Benchmark for CuSb6O8(SO4)2 (P-1)

Volume. Calculations give 14.52 Å³/atom with r2SCAN+rVV10 and 14.53 Å³/atom with r2SCAN+U+rVV10. Experiment gives 14.58 Å³/atom (293 K, diffraction).